First-principles data

Compound	Symmetry	Case	measured	Functional	Remark	Result
In₆Se₅S	-	two-dimensional structure, uniaxial strain εxx = +1%, x ∥ shortest lattice vector	-	r2SCAN+D3(BJ)	-	energy relative to the unstrained cell 0.583 meV/atom; uniaxial stress, positive in tension 0.536 N/m
Ti3C2Si	P63/mmc	-3% biaxial strain in the (0001) plane	unstrained Ti3C2Si (P63/mmc): volume 11.96 Å³/atom (diffraction)	DFT (PBE)	-	volume 12 Å³ per atom
B1 calcium telluride	-	-	density 4.33 g/cm³ (B1), a = 6.358 Å (cubic)	r2SCAN meta-GGA	-	density 4.270 g/cm³; mean distance to the nearest neighbour 3.195 Å; lattice constant a 6.389 Å; mean distance from the Te site to its 6 nearest neighbours 3.195 Å
GeO2	P3221	at 9 GPa	GeO2 (hexagonal, quartz type, P3121) at ambient pressure: band gap 6.6 eV	DFT (PBE)	-	calculated band gap 3.3 eV
TiHfN₂O	#8	+3.38% shear, axes [100] and [010]	-	DFT (PBEsol)	doubtful: the cells may differ in a second way, such as a distortion that only some of them made, so their differences needn't come from the stated change	mean electron mass 2.00 electron masses
hcp platinum	-	-	-	GFN1-xTB (tight binding)	doubtful: it relaxed to a cell whose proportions differ from the given one's by over 8%	lowest optical phonon at the zone centre (negative if imaginary) 13.70 cm⁻¹
CoCu	Cmmm	-	-	WC	-	net moment 0.8 μB per atom
SnGaSr	#194	-	-	HSEsol	-	calculated band gap 0.0 eV